Simulation summary

1. potassium trifluorostannate(II) [#11]: r2SCAN+D3(BJ) calculated energy band gap 3.86 eV
2. InZnAsO [R-3m]: HSE06 calculated energy band gap 0.00 eV
3. Ba3P2O2Se6 [P-3m1], +0.75% biaxial strain in the (0001) plane: PBEsol V/N 27.0 Å³ per atom
4. AlGe₂Sb [#122]: HSE06 V/N 26.5 Å³ per atom
5. Hf₂Zr₄BC₃ [#5]: PBEsol (remark: doubtful: it relaxed to a cell whose proportions differ from the given one's by over 8%) electronic DOS in a window of about ±0.4 eV centered on the Fermi energy 0.463 states/eV per atom, isotropic shear modulus μ (Hill approximation) 108.5 GPa, Hill-averaged Young's modulus 267.1 GPa, largest normal-mode wavenumber at the simulation cell's Brillouin-zone center 609.8 1/cm, formation energy referenced to the Immm phases of HfZr₂C₂ and HfZr₂B₂ -1.606 meV per atom, Poisson's ratio from the Hill-averaged bulk and shear moduli 0.231
6. Ga2AsPSe6Te2 [P1]: PET-MAD-S 1.6 (machine-learned potential) (remark: doubtful: it relaxed to a cell whose proportions differ from the given one's by over 8%) formation energy -0.26 eV atom⁻¹
7. BaMgSF₂ [#99]: PBEsol (remark: without LO-TO splitting) highest optical phonon frequency at Γ 315 1/cm
8. NaMg₄SbBi₂ [#123]: HLE17 me* 0.10 m_0
9. Cu₂GaSi [#123], lattice fixed to that of Ni₂GaSi: WC (remark: doubtful) average Fermi velocity 8.754 10⁵ m/s
10. Ni₂CuAl₄ [#139]: SevenNet-l3i5 (machine-learned potential) second-order elastic constant C44 70.35 GPa, Poisson's ratio from the Hill-averaged bulk and shear moduli 0.348, polycrystalline longitudinal elastic wave velocity vl 6.436 km/s, polycrystalline transverse sound velocity 3.104 km/s, Debye characteristic temperature from elastic data 434.6 K
11. HgGa4P4Se [R3m]: HSE06 cell length a 3.915 Å, c-axis length 49.29 Å, density ρ 5.195 g/cc, average nearest-neighbor distance 2.387 Å, shortest bond length from Hg to its first coordination sphere 2.441 Å, largest Hg–ligand distance in the first coordination shell 2.663 Å
12. ZrNbMo [#74]: r2SCAN+SOC electronic DOS in a window of about ±0.2 eV centered on the Fermi energy 1.014 states/eV per atom
13. Sc₆Co₄NiPd [#139]: PET-OMat-S (machine-learned potential) compression modulus 109 GPa
14. dizirconium carbide [#166]: r2SCAN Debye characteristic temperature from elastic data 415.0 K
15. HfNiGa [#107]: PBEsol Debye characteristic temperature from elastic data 300.6 K
16. Mn₄STe₃ [#160], lattice fixed to that of Zn₄STe₃: HSE06 magnetic moment 2.50 μB per atom
17. CoAu₃ [#123]: HSE06 (remark: not the ground state) lowest optical-branch frequency at the BZ center (negative for an imaginary mode) 52.94 1/cm
18. SrAg₃Si₂ [#191]: r2SCAN ρλ product along [001] 12.19 10⁻¹⁶ Ω m²
19. La₂Ir₂Ni [#71], +4.5% biaxial strain in (001), no Poisson relaxation: v2-sregTM electronic DOS in a window of about ±0.2 eV centered on the Fermi energy 0.559 states/eV per atom
20. YAlF₆ [#225]: PET-MAD-S 1.6 (machine-learned potential) lowest optical-branch frequency at the BZ center (negative for an imaginary mode) 11.82 1/cm
21. scandium orthoniobate [#13], lattice fixed to that of AlNbO₄: vdW-DF2 calculated energy band gap 3.40 eV; vs expt.: unstrained ScNbO4 (monoclinic wolframite-type, P2/c): band gap 4.8 eV (powder, UV-vis diffuse reflectance)
22. MnCoNi₄ [#25], P = 5 GPa: PET-OMat-S (machine-learned potential) V/N 10.5 Å³ per atom
23. SrSnNb₂O₈ [#12]: LDA (remark: doubtful) hole effective mass (harmonic mean over directions) 2.458 m_0
24. BaSnHgO₂Cl₂ [#8]: MACE-MPA-0 (machine-learned potential) compression modulus 29 GPa
25. Mg₂ZrN₂ [#164], ε = -3% along [0001], all other strain components zero: MN15-L electronic DOS in a window of about ±0.2 eV centered on the Fermi energy 0.223 states/eV per atom
26. V₂MoIr [#123]: PBEsol compression modulus 271 GPa
27. Sc₂Sb₂S₃Te₃ [#166]: optB88-vdW electronic DOS in a window of about ±0.2 eV centered on the Fermi energy 0.307 states/eV per atom
28. TeSe2 [C2], at 8 GPa: PET-OMat-S+D3(BJ) (machine-learned potential) V/N 22.5 Å³ per atom
29. In₃GaP₄ [#160]: r2SCAN formation energy -0.38 eV atom⁻¹
30. SrFI [P4/nmm], on the lattice of BaFI: HSE06 calculated minimum direct energy gap 5.102 eV
31. lanthanum orthotantalate [#141]: r2SCAN V/N 16.5 Å³ per atom; vs expt.: LaTaO4 (Cmc21): volume 13.63 Å³/atom (diffraction)
32. MgTiGa2 [P4/mmm]: RPA@r2SCAN formation energy -0.35 eV atom⁻¹